Calculated properties

GdLu₃O₆ (Pm), (4 0 1)-oriented surface | r²SCAN | surface energy σ: 1.22 J m⁻²
KZr₅N₆ (R3̄m) | r²SCAN | compression modulus: 182 GPa
LiLa₂Ge₆ (Amm2) | r²SCAN | formation enthalpy: -0.50 eV per atom
YGeAsO₆ (P3̄1c), (101̄3)-oriented surface | r²SCAN | surface energy σ: 1.34 J m⁻²
SeO2 (Pbca) | a learned potential, on a structure that the potential relaxed and DFT didn't | mean atomic volume of the structure optimised with a machine-learned potential and not with DFT: 14.06 Å^3/atom | energy of formation ΔE_f from a machine-learned interatomic potential at the geometry optimized with that potential rather than DFT: -0.745 eV per atom | ML-potential decomposition energy (negative if stable, structure relaxed by the potential and not by DFT): 52 meV/atom; vs measured: SeO2 (P42/mbc): volume 14.58 Å³/atom (139 K, diffraction), formation enthalpy -230 kJ/mol (298 K)
Ag₂MgSnTe₄ (I4̄), temperature: 300 | Boltzmann equation in PET-MAD, on a structure that the potential relaxed and DFT didn't | average lattice thermal conductivity at 300 K from the Boltzmann transport equation with a machine-learned potential: 1.28 W m-1 K-1 | κ_L along the highest-κ_L direction (BTE, MLIP, 300 K): 1.31 W m-1 K-1 | LTC in the most thermally resistive direction at 300 K from the phonon Boltzmann equation with MLIP force constants: 1.23 W m-1 K-1 | ratio of largest to smallest principal lattice thermal conductivity at 300 K from the phonon Boltzmann equation with a machine-learnt potential: 1.06 | average lattice thermal conductivity without isotope scattering at 300 K from the Boltzmann transport equation with a machine-learned interatomic potential: 1.29 W m-1 K-1 | mean relative phonon linewidth at 300 K (BTE, machine-learning potential): 3.94 %
CuAsTeSe (P2₁/m) | r²SCAN | shear elastic modulus: 18 GPa | Young's modulus: 45 GPa
Sc₄C₃ (I4̄3d) | perturbation theory (r2SCAN) | ε_inf specified in the AMSET settings: 16.2